Simulation summary

(001) baddeleyite-type TaNO surface, d_slab = 10.3 Å; PBE0@PBE; computed minimum direct energy gap: 3.863 eV [experiment: bulk TaNO (P21/c): smallest direct gap = 2.67 eV (powder, optical)]